{"formula": "InNbO4", "sg": "P2/c", "xc": "BEEF-vdW", "isotropic shear modulus [GPa]": 57.8, "isotropic Young's modulus [GPa]": 154, "isotropic Poisson's ratio": 0.334, "elastic constant C11 [GPa]": 233, "elastic constant C12 [GPa]": 123, "elastic constant C13 [GPa]": 129}
{"formula": "SrN2O6", "sg": "Pa-3", "xc": "r2SCAN", "isotropic shear modulus [GPa]": 13.9, "isotropic Young's modulus [GPa]": 37.1, "isotropic Poisson's ratio": 0.331, "elastic constant C11 [GPa]": 48.0, "elastic constant C12 [GPa]": 31.0, "elastic constant C13 [GPa]": 31.0, "experiment": "shear modulus = 11.5 GPa (293 K, Hill average of single-crystal elastic constants), Young's modulus = 36 GPa (298 K, Hill average of single-crystal elastic constants), Poisson's ratio = 0.302 (298 K, Hill average of single-crystal elastic constants), C11 = 42.55 GPa (cubic, single crystal, 293 K), C12 = 29.21 GPa (293 K, ultrasonic)"}
{"formula": "body-centered cubic Li", "xc": "r2SCAN", "isotropic shear modulus [GPa]": 4.45, "isotropic Young's modulus [GPa]": 12.0, "isotropic Poisson's ratio": 0.353, "elastic constant C11 [GPa]": 14.6, "elastic constant C12 [GPa]": 13.2, "elastic constant C13 [GPa]": 13.2, "experiment": "shear modulus = 4.23 GPa (bcc), Young's modulus = 11.7 GPa (bcc), Poisson's ratio = 0.359 (bcc), C11 = 13.5 GPa (bcc, 298 K), C12 = 11.44 GPa (bcc, single crystal, 298 K)"}
{"formula": "Ti3SiC2", "sg": "P63/mmc", "xc": "PBE0", "isotropic shear modulus [GPa]": 162, "isotropic Young's modulus [GPa]": 385, "isotropic Poisson's ratio": 0.191, "elastic constant C11 [GPa]": 414, "elastic constant C12 [GPa]": 96.1, "elastic constant C13 [GPa]": 112, "experiment": "shear modulus = 139 GPa, Young's modulus = 343 GPa (300 K, resonant ultrasound spectroscopy), Poisson's ratio = 0.2 (polycrystal)"}
{"formula": "TbB4", "sg": "P4/mbm", "xc": "AM05", "isotropic shear modulus [GPa]": 151, "isotropic Young's modulus [GPa]": 357, "isotropic Poisson's ratio": 0.183, "elastic constant C11 [GPa]": 462, "elastic constant C12 [GPa]": 84.2, "elastic constant C13 [GPa]": 37.2}
{"formula": "cubic Na2S", "xc": "LAK", "isotropic shear modulus [GPa]": 22.2, "isotropic Young's modulus [GPa]": 54.4, "isotropic Poisson's ratio": 0.226, "elastic constant C11 [GPa]": 61.9, "elastic constant C12 [GPa]": 18.6, "elastic constant C13 [GPa]": 18.6, "experiment": "C11 = 81.4 GPa (antifluorite), C12 = 33.4 GPa (antifluorite)"}
{"formula": "cubic SrF2", "sg": "Fm-3m", "xc": "HSE06", "isotropic shear modulus [GPa]": 34.5, "isotropic Young's modulus [GPa]": 88.8, "isotropic Poisson's ratio": 0.287, "elastic constant C11 [GPa]": 124, "elastic constant C12 [GPa]": 42.6, "elastic constant C13 [GPa]": 42.6, "experiment": "shear modulus = 35 GPa (298 K, ultrasonic pulse superposition), Young's modulus = 88 GPa (298 K), Poisson's ratio = 0.289 (fluorite, 300 K, Hill average of single-crystal constants, ultrasonic pulse), C11 = 123.5 GPa (fluorite, single crystal, 300 K, ultrasonic), C12 = 44 GPa (single crystal)"}
{"formula": "Mn3O4", "sg": "I41/amd", "xc": "B3LYP", "isotropic shear modulus [GPa]": 54.2, "isotropic Young's modulus [GPa]": 143, "isotropic Poisson's ratio": 0.316, "elastic constant C11 [GPa]": 280, "elastic constant C12 [GPa]": 78.6, "elastic constant C13 [GPa]": 90.2}
{"formula": "hcp Ru", "sg": "P63/mmc", "xc": "r2SCANh", "isotropic shear modulus [GPa]": 226, "isotropic Young's modulus [GPa]": 561, "isotropic Poisson's ratio": 0.240, "elastic constant C11 [GPa]": 654, "elastic constant C12 [GPa]": 206, "elastic constant C13 [GPa]": 197, "experiment": "shear modulus = 172.6 GPa, Young's modulus = 422 GPa (hcp), Poisson's ratio = 0.25 (hcp, 298 K, annealed), C11 = 562.6 GPa (hcp, single crystal, 298 K, adiabatic), C12 = 187.4 GPa (hexagonal, single crystal, 293 K, ultrasonic), C13 = 167.9 GPa (hcp, single crystal, 173 K)"}
{"formula": "Pb5Ge3O11", "sg": "P3", "xc": "rVV10", "isotropic shear modulus [GPa]": 22.7, "isotropic Young's modulus [GPa]": 57.6, "isotropic Poisson's ratio": 0.271, "elastic constant C11 [GPa]": 70.3, "elastic constant C12 [GPa]": 27.7, "elastic constant C13 [GPa]": 22.0, "experiment": "shear modulus = 23.91 GPa (trigonal, single crystal, 298 K, Hill average of single-crystal constants, adiabatic, resonance), Poisson's ratio = 0.248 (trigonal, single crystal, 298 K, Hill average of single-crystal constants, adiabatic, resonance), C11 = 68 GPa (298 K, ultrasonic), C12 = 25.2 GPa (298 K, ultrasonic pulse superposition), C13 = 18.9 GPa (298 K, ultrasonic)"}
{"formula": "rock-salt KBr", "xc": "r2SCAN+rVV10", "isotropic shear modulus [GPa]": 9.21, "isotropic Young's modulus [GPa]": 23.5, "isotropic Poisson's ratio": 0.278, "elastic constant C11 [GPa]": 44.7, "elastic constant C12 [GPa]": 4.2, "elastic constant C13 [GPa]": 4.2, "experiment": "shear modulus = 8 GPa (polycrystal, 97% dense), Young's modulus = 27 GPa, Poisson's ratio = 0.283 (298.15 K), C11 = 34.6 GPa (adiabatic), C12 = 5.8 GPa (NaCl type, single crystal, 298 K, adiabatic)"}
{"formula": "Cu3YBa2O7", "sg": "Pmmm", "xc": "optB86b-vdW", "isotropic shear modulus [GPa]": 60.7, "isotropic Young's modulus [GPa]": 157, "isotropic Poisson's ratio": 0.292, "elastic constant C11 [GPa]": 229, "elastic constant C12 [GPa]": 125, "elastic constant C13 [GPa]": 71.3, "experiment": "shear modulus = 38.9 GPa (207 K, bulk YBCO with microcracks), Young's modulus = 189 GPa (orthorhombic, 300 K, TSMG-textured, AFM force spectroscopy), Poisson's ratio = 0.26"}
{"formula": "In2SrAs2", "sg": "P63/mmc", "xc": "LAK", "isotropic shear modulus [GPa]": 33.9, "isotropic Young's modulus [GPa]": 82.1, "isotropic Poisson's ratio": 0.212, "elastic constant C11 [GPa]": 95.1, "elastic constant C12 [GPa]": 23.9, "elastic constant C13 [GPa]": 25.8}
{"formula": "β-PbF2", "xc": "AM05", "isotropic shear modulus [GPa]": 23.7, "isotropic Young's modulus [GPa]": 64.0, "isotropic Poisson's ratio": 0.350, "elastic constant C11 [GPa]": 108, "elastic constant C12 [GPa]": 52.6, "elastic constant C13 [GPa]": 52.6, "experiment": "shear modulus = 22.97 GPa (fluorite, single crystal, 300 K, Hill average of single-crystal constants, ultrasonic pulse), Young's modulus = 60.6 GPa (β), Poisson's ratio = 0.33 (β), C11 = 88.8 GPa (fluorite, single crystal), C12 = 47.2 GPa (cubic, single crystal, 300 K)"}
{"formula": "2H-MoSe2", "sg": "P63/mmc", "xc": "r2SCAN+rVV10", "isotropic shear modulus [GPa]": 34.8, "isotropic Young's modulus [GPa]": 84.7, "isotropic Poisson's ratio": 0.218, "elastic constant C11 [GPa]": 185, "elastic constant C12 [GPa]": 46.0, "elastic constant C13 [GPa]": 11.4, "experiment": "C11 = 191 GPa (single crystal, micro-Brillouin light scattering), C12 = 49 GPa (single crystal, micro-Brillouin light scattering)"}
{"formula": "MAX-phase Ti2GeC", "xc": "MS2", "isotropic shear modulus [GPa]": 119, "isotropic Young's modulus [GPa]": 289, "isotropic Poisson's ratio": 0.217, "elastic constant C11 [GPa]": 314, "elastic constant C12 [GPa]": 81.9, "elastic constant C13 [GPa]": 106}
{"formula": "IrEuGe3", "sg": "I4mm", "xc": "revPBE", "isotropic shear modulus [GPa]": 40.7, "isotropic Young's modulus [GPa]": 106, "isotropic Poisson's ratio": 0.298, "elastic constant C11 [GPa]": 152, "elastic constant C12 [GPa]": 43.3, "elastic constant C13 [GPa]": 61.4}
{"formula": "zircon-type CrYO4", "xc": "B3LYP", "isotropic shear modulus [GPa]": 50.4, "isotropic Young's modulus [GPa]": 134, "isotropic Poisson's ratio": 0.326, "elastic constant C11 [GPa]": 209, "elastic constant C12 [GPa]": 56.9, "elastic constant C13 [GPa]": 85.9}
{"formula": "hexagonal La2O3", "sg": "P-3m1", "xc": "rev-vdW-DF2", "isotropic shear modulus [GPa]": 43.1, "isotropic Young's modulus [GPa]": 115, "isotropic Poisson's ratio": 0.339, "elastic constant C11 [GPa]": 207, "elastic constant C12 [GPa]": 125, "elastic constant C13 [GPa]": 83.1}
{"formula": "tetragonal Be12Ti", "xc": "rVV10", "isotropic shear modulus [GPa]": 139, "isotropic Young's modulus [GPa]": 308, "isotropic Poisson's ratio": 0.107, "elastic constant C11 [GPa]": 366, "elastic constant C12 [GPa]": -0.2, "elastic constant C13 [GPa]": 33.4, "experiment": "shear modulus = 127 GPa (ceramic, ultrasonic velocity), Young's modulus = 294.9 GPa (polycrystal, nanoindentation), Poisson's ratio = 0.099 (D2b)"}
{"formula": "pyrochlore Ti2Yb2O7", "xc": "SCAN", "isotropic shear modulus [GPa]": 113, "isotropic Young's modulus [GPa]": 287, "isotropic Poisson's ratio": 0.270, "elastic constant C11 [GPa]": 376, "elastic constant C12 [GPa]": 124, "elastic constant C13 [GPa]": 124}
{"formula": "ZnSO4·7H2O", "sg": "P212121", "xc": "MS2", "isotropic shear modulus [GPa]": 11.2, "isotropic Young's modulus [GPa]": 29.4, "isotropic Poisson's ratio": 0.319, "elastic constant C11 [GPa]": 39.0, "elastic constant C12 [GPa]": 21.1, "elastic constant C13 [GPa]": 22.3}
{"formula": "rock-salt EuTe", "xc": "vdW-DF2", "isotropic shear modulus [GPa]": 21.5, "isotropic Young's modulus [GPa]": 52.4, "isotropic Poisson's ratio": 0.219, "elastic constant C11 [GPa]": 77.5, "elastic constant C12 [GPa]": 7.8, "elastic constant C13 [GPa]": 7.8, "experiment": "C11 = 93.6 GPa (single crystal, 77.6 K, ultrasonic velocities), C12 = 6.7 GPa (single crystal, 77.6 K, ultrasonic velocities)"}
{"formula": "hcp Ho", "xc": "optB86b-vdW", "isotropic shear modulus [GPa]": 27.4, "isotropic Young's modulus [GPa]": 68.1, "isotropic Poisson's ratio": 0.243, "elastic constant C11 [GPa]": 76.4, "elastic constant C12 [GPa]": 22.0, "elastic constant C13 [GPa]": 27.9, "experiment": "shear modulus = 26.7 GPa (low reliability), Young's modulus = 67.1 GPa (hexagonal, 298 K), Poisson's ratio = 0.237 (hcp), C11 = 76.5 GPa (295 K, measured values compiled by Hearmon), C12 = 26 GPa (α, hcp, single crystal, 300 K, adiabatic), C13 = 21 GPa (single crystal)"}